Within MACE-MPA-0+D3(BJ) (machine-learned potential), a silicon-on-aluminum substitution (Si_{Al}) (next to 2 As and 2 P) in triclinic In6Al2P5As3 (#1) (1 in 4) is found to have an energy of substitution of 1.2 eV.
Within HSEsol, the monoclinic Sc2Ag2SnS6 (010) surface (#12) (11.2 Å film) (remark: doubtful: it includes the strain energy of another functional's geometry) is found to have a γ_surf of 0.8 J/m2.
Within hybrid DFT (HSE06), the cubic Cs2MnBr6 (111) surface (#225) (12.2 Å film) is found to have a highest spin magnetic moment among all atomic sites of 3.598 μB.
Within DFT (LDA), monoclinic Sb4As2Se2S (#12) is found to have an average DOS within approximately ±0.4 eV of the Fermi level of 0.198 states/eV per atom.
Within HISS, the trigonal Ca2H3Br (10-10) surface (#164) (10.0 Å film) is found to have a calculated smallest direct gap of 2.941 eV.
the orthorhombic Ba2TaAs3 (100) surface (#63) (12.8 Å film) was studied in DFT (r2SCAN), where its calculated bandgap equals 0.0 eV.
the hexagonal TaZn3 (10-10) surface (#194) (11.9 Å film) was studied in DFT-PBEsol, where its average DOS within approximately ±0.2 eV of the Fermi level equals 0.457 states/eV per atom.
A neutral vacancy on the sulfur sublattice (V_{S}) (site 5 of 8) in monoclinic Hf2ZrNbS8 (#6) (24-atom cell, from the pure elements) was studied in DFT (LDA) (remark: doubtful: it includes the strain energy of another functional's geometry), where its formation energy equals 3.9 eV.
the monoclinic CaMnF6 (010) surface (#12) (5.7 Å film) was studied in DFT (LDA), where its VBM depth below vacuum equals 7.8 eV.
A neutral Bi vacancy in La4BiAs2Te (P2/m) (32-atom cell, from the pure elements) was studied in DFT-PBEsol, where its formation energy equals 2.8 eV.
Within DFT-PBEsol, the monoclinic Cd4HgS3Te2 (010) surface (#8) (8.6 Å film) is found to have an electron affinity of 4.2 eV.
Within PET-OMat-S (machine-learned potential), tetragonal LaCoPdP2 (#129) is found to have a bulk modulus B of 134 GPa.
C substituting for N in HfZrN2 (P-6m2) (12.5% C) was studied in DFT (r2SCAN), where its average DOS within approximately ±0.4 eV of the Fermi level equals 0.229 states/eV per atom.
Within hybrid DFT (HSE06), a carbon-on-oxygen substitution (C_{O}) (next to 3 Al) in orthorhombic magnesium aluminate (#63) (4.17% C) is found to have a calculated widest band gap in the vicinity of the Fermi level of 2.403 eV, a calculated highest occupied to lowest unoccupied eigenvalue gap of 2.403 eV, a total spin magnetic moment of the cell of 2 μB and a highest spin magnetic moment among all atomic sites of 1.065 μB.
A strontium-on-barium substitution (Sr_{Ba}) (6-fold site) in rhombohedral Ba4HfO6 (#167) (1 in 16) was studied in DFT-PBEsol, where its energy of substitution equals -0.6 eV.
An antimony-on-silicon substitution (Sb_{Si}) (site 3 of 7) in orthorhombic Sn5Si7 (#25) (1 in 14) was studied in hybrid DFT (HSE06), where its calculated highest occupied to lowest unoccupied eigenvalue gap equals 0.000 eV.
the tetragonal VW (101) surface (#129) (8.2 Å film) was studied in DFT (LDA), where its work function Φ equals 4.5 eV.
the tetragonal Y5PtAu4 (110) surface (#123) (5.0 Å film) was studied in DFT-PBEsol, where its average DOS within approximately ±0.2 eV of the Fermi level equals 0.873 states/eV per atom.
Within DFT-PBEsol, orthorhombic InFeIr2O7 (#74) (remark: not the ground state) is found to have a magnetic moment of 0.3 μB/atom.
monoclinic Mg4Pd6BiSb (#12) was studied in GAM, where its average DOS within approximately ±0.4 eV of the Fermi level equals 0.347 states/eV per atom and its enthalpy of mixing ΔH_mix from the P-3m1 end members Mg2Pd3Sb and Mg2Pd3Bi equals -0.241 meV per atom.
Within DFT-PBEsol, the trigonal Rb2NaIrBr6 (10-10) surface (#164) (12.7 Å film) is found to have a γ_surf of 0.1 J/m2.
Within DFT (r2SCAN), an antimony-on-tin substitution (Sb_{Sn}) in hexagonal Zr5Sn3P (#193) (1 in 12) is found to have an average DOS within approximately ±0.4 eV of the Fermi level of 0.466 states/eV per atom.
Within optB88-vdW, monoclinic Hf3Zr2SSe9 (#8) is found to have a direction-averaged hole mass mh (harmonic mean) of 0.268 mₑ.
the orthorhombic Sc3Cu (010) surface (#62) (8.7 Å film) was studied in PET-OMat-S+D3(BJ) (machine-learned potential) (remark: doubtful), where its γ_surf equals 1.7 J/m2.
Within DFT (r2SCAN), YAuO2 (P63/mmc) is found to have an E_f of -2.5 eV atom⁻¹.
Within rVV10, monoclinic ordered SnS1.75Te0.25 (#6) is found to have an average DOS within approximately ±0.4 eV of the Fermi level of 0.159 states/eV per atom, a Hill-averaged shear modulus GH of 18.27 GPa, a VRH Young's modulus of 46.53 GPa and a ν_VRH of 0.273.
Within DFT (r2SCAN), Mn substituting for Ru (14-fold site) in Ru2PtNiAl4 (P4mm) (1 in 8) is found to have a spin polarisation of the electronic states near the Fermi level of -2.39 % and a highest spin magnetic moment among all atomic sites of 3.490 μB.
the hexagonal Cr4ZnC2P (11-20) surface (#187) (4.3 Å film) was studied in DFT (LDA), where its average DOS within approximately ±0.2 eV of the Fermi level equals 0.782 states/eV per atom, its spin polarisation of the electronic states near the Fermi level equals -3.86 % and its highest spin magnetic moment among all atomic sites equals 1.151 μB.
A neutral vacancy on the iridium sublattice (V_{Ir}) in tetragonal Ti2Ir2In (#127) (40-atom cell) was studied in r2SCAN+SOC, where its average DOS within approximately ±0.4 eV of the Fermi level equals 0.594 states/eV per atom.
Within DFT (LDA), a cadmium-on-indium substitution (Cd_{In}) in tetragonal ordered In0.5Al0.5P (#122) (1 in 8) is found to have a calculated widest band gap in the vicinity of the Fermi level of 1.561 eV and a calculated highest occupied to lowest unoccupied eigenvalue gap of 0.000 eV. Experimentally, In0.5Al0.5P (alloy, F-43m) has a smallest direct gap of 2.69 eV (film, 5 K).
Within hybrid DFT (HSE06), Rh2O3(II)-type ferric oxide (#60) is found to have a calculated bandgap of 2.2 eV. When Fe2O3 (hematite, R-3c) is measured, the band gap is 2.2 eV.
Within PET-OMat-S (machine-learned potential), tetragonal Ir2CoPt (#99) is found to have a volume of 14 Å3/atom.